{"formula": "FeGa4", "sg": "Im-3m", "xc": "GGA-PBEsol", "remark": "doubtful", "average volume per atom [Å3/atom]": 17}
{"formula": "Sn2S3Se", "sg": "P3m1", "xc": "MACE-MPA-0+D3(BJ) (machine-learned potential)", "average volume per atom [Å3/atom]": 23}
{"formula": "SnMoO4F2", "sg": "Pmmm", "case": "at 2 GPa", "xc": "GGA-PBE", "distance from fluorine to the furthest atom in its first coordination sphere [Å]": 2.057, "ΔV/V [%]": -1.481}
{"formula": "Ba2LaNbO6", "sg": "C2/m", "case": "-3.6% biaxial strain in the (001) plane, other dimensions held", "xc": "PET-OMAD-S (machine-learned potential)", "total energy per atom referenced to zero strain [meV per atom]": 33.55, "mean biaxial stress (tension positive) [GPa]": -10.00}
{"formula": "calcite-type AlBO3", "sg": "R-3c", "xc": "PET-OMat-S (machine-learned potential)", "VRH shear modulus G [GPa]": 125.7, "Young's modulus (Voigt–Reuss–Hill average) [GPa]": 311.6, "single-crystal elastic constant C11 [GPa]": 471.4, "single-crystal elastic constant C12 [GPa]": 139.3, "single-crystal elastic constant C13 [GPa]": 85.98, "single-crystal elastic constant C33 [GPa]": 294.1}
{"formula": "Ti3NbSi8", "sg": "Cm", "xc": "PET-OMat-S (machine-learned potential)", "VRH shear modulus G [GPa]": 90.54, "Young's modulus (Voigt–Reuss–Hill average) [GPa]": 222.3}
{"formula": "SnSi3O8", "sg": "Pmmm", "case": "-1% biaxial strain in the (001) plane", "xc": "GGA-PBEsol", "lattice parameter a [Å]": 2.788, "b [Å]": 6.098, "lattice constant c [Å]": 6.230, "D_calc [g/cm3]": 5.189, "nearest-neighbor distance averaged over all atoms [Å]": 1.792, "minimum first-shell distance around Si [Å]": 1.694}
{"formula": "rock-salt BP", "xc": "GGA-PBE", "density of states within about 0.2 eV of the Fermi energy [states/eV per atom]": 0.374, "⟨vF⟩ [10⁵ m/s]": 10.92}
{"formula": "rock-salt AlN", "expt.": "AlN (P63mc): band gap = 6.23 eV (300 K)", "xc": "GGA-PBE", "calculated Eg [eV]": 4.5}
{"formula": "MgSn5O6", "sg": "P3m1", "xc": "MACE-MPA-0 (machine-learned potential)", "remark": "doubtful: it relaxed to a cell whose proportions differ from the given one's by over 8%", "ΔEf [eV per atom]": -1.4}
{"formula": "TlCuTiN2", "sg": "P-4m2", "xc": "GGA-PBEsol", "average volume per atom [Å3/atom]": 16}
{"formula": "In2PAs", "sg": "P-4m2", "xc": "PW91", "remark": "doubtful: the k-mesh, or the interpolation on it, may be too coarse; without LO-TO splitting", "ω_max(Γ) [cm-1]": 281}
{"formula": "Mo4S5Se3", "sg": "Cm", "case": "-3.6% biaxial strain in the (100) plane, other dimensions held", "xc": "GFN1-xTB (tight binding)", "remark": "doubtful: it relaxed to a cell whose proportions differ from the given one's by over 8%", "calculated direct band gap [eV]": 1.366}
{"formula": "ScInAl2O6", "sg": "R3", "case": "+2% biaxial strain in the (11-20) plane", "xc": "HSE", "calculated direct band gap [eV]": 5.202}
{"formula": "Mo2SeS3", "sg": "P3m1", "case": "+1.6% biaxial strain in the (0001) plane", "xc": "DFT-LDA", "average volume per atom [Å3/atom]": 18}
{"formula": "HfMo2N3", "sg": "P-6m2", "xc": "GGA-PBE", "average volume per atom [Å3/atom]": 11}
{"formula": "Al2B2N3As", "sg": "Pmm2", "xc": "DFT-LDA", "remark": "doubtful: it includes the strain energy of another functional's geometry", "ΔEf [eV per atom]": -0.4}
{"formula": "Pb2HfZrS6", "sg": "Pmm2", "xc": "PET-OMat-S (machine-learned potential)", "min. optical phonon freq. at Γ (imag. as negative) [cm-1]": -32.93}
{"formula": "RbYV2O6", "sg": "P4/mmm", "xc": "r²SCAN", "remark": "doubtful: it includes the strain energy of another functional's geometry", "ΔEf [eV per atom]": -2.8}
{"formula": "MoAs", "sg": "I41md", "xc": "DFT-LDA", "density of states within about 0.2 eV of the Fermi energy [states/eV per atom]": 0.693, "⟨vF⟩ [10⁵ m/s]": 3.505, "VRH shear modulus G [GPa]": 93.89, "Young's modulus (Voigt–Reuss–Hill average) [GPa]": 245.6, "single-crystal elastic constant C11 [GPa]": 336.3, "single-crystal elastic constant C12 [GPa]": 178.3}
{"formula": "2H-ZnSe", "expt.": "volume = 22.39 Å³/atom (diffraction)", "xc": "GGA-PBE", "average volume per atom [Å3/atom]": 24}
{"formula": "ReMoS4", "case": "2D slab", "xc": "PW91", "vacuum work function [eV]": 4.5}
{"formula": "CdZn5S3Se3", "sg": "Cm", "case": "-1.5% biaxial strain in the (100) plane", "xc": "DFT-LDA", "distance from selenium to the furthest atom in its first coordination sphere [Å]": 2.544, "lattice strain perpendicular to the (100) planes [%]": 1.036}
{"formula": "CuBS2", "sg": "I-42d", "case": "+1.2% biaxial strain in the (001) plane", "expt.": "unstrained CuBS2 (I-42d): band gap = 3.61 eV (powder, UV-Vis diffuse reflectance)", "xc": "GLLB-SC", "calculated Eg [eV]": 2.9}